crystal, symmetry, case, functional, remark, result, measured
MgAl₂ZrO₆, P4/mmm, -, PW91, -, calculated E_g 1.88 eV, -
SnSiO₄, Pmn2₁, "Pm ordering, 33% unlike pairs", PBEsol, -, mean atomic volume 9.9 Å³/atom, -
TiTaSi₄, C2/m, -0.5% equibiaxial strain in (001), PBEsol, -, density of states N(E) averaged over approximately E_F ± 0.4 eV 0.403 states/eV per atom; energy difference ΔE with respect to the unstrained lattice 0.567 meV/atom; average in-plane stress (σ_xx + σ_yy)/2 (tensile > 0) -1.218 GPa, -
ScSr₂TaO₆, Pmm2, uniaxially strained by +1.5% along [100], PBE, -, energy difference ΔE with respect to the unstrained lattice 2.567 meV/atom; σ_uniaxial (tensile > 0) 4.099 GPa, -
BaAgAs, P6₃/mmc, -, PBE+D3(BJ), -, bulk elastic modulus 49 GPa, -
TiSO5, Pnma, -, PBE, -, mean atomic volume 14.1 Å³/atom, "volume 12.95 Å³/atom (298 K, diffraction)"
tetragonal CsAuI₃, -, "+2.4% equibiaxial strain in (100), other strain components zero", r2SCAN, -, calculated smallest valence-to-conduction band gap at the same k-point 1.014 eV, "unstrained CsAuI3 (mixed-valence double perovskite, I4/mmm): band gap 1.31 eV (direct)"
SnGe₃O₈, Cmmm, "-4.5% [001] uniaxial strain, lateral dimensions fixed", PBEsol, -, electron effective mass m* 0.22 m₀, -
rock-salt sodium hydride, -, +0.5% equibiaxial strain in (001), SevenNet-0 (machine-learned potential), -, mean atomic volume 14.1 Å³/atom, unstrained NaH (Fm-3m): volume 14.53 Å³/atom (diffraction)
RuAl₂, Fddd, uniaxially strained by -2% along [100], PBEsol, -, lowest zone-center optical phonon frequency (negative if imaginary) 141.6 cm^-1, -
PbSnBr₂I₂, Pm, +0.8% equibiaxial strain in (001), rev-vdW-DF2, -, electron effective mass m* 0.42 m₀, -
GaAlBN₃, Cm, -, rev-vdW-DF2, doubtful, m_h* (harmonic average over directions) 0.886 m₀, -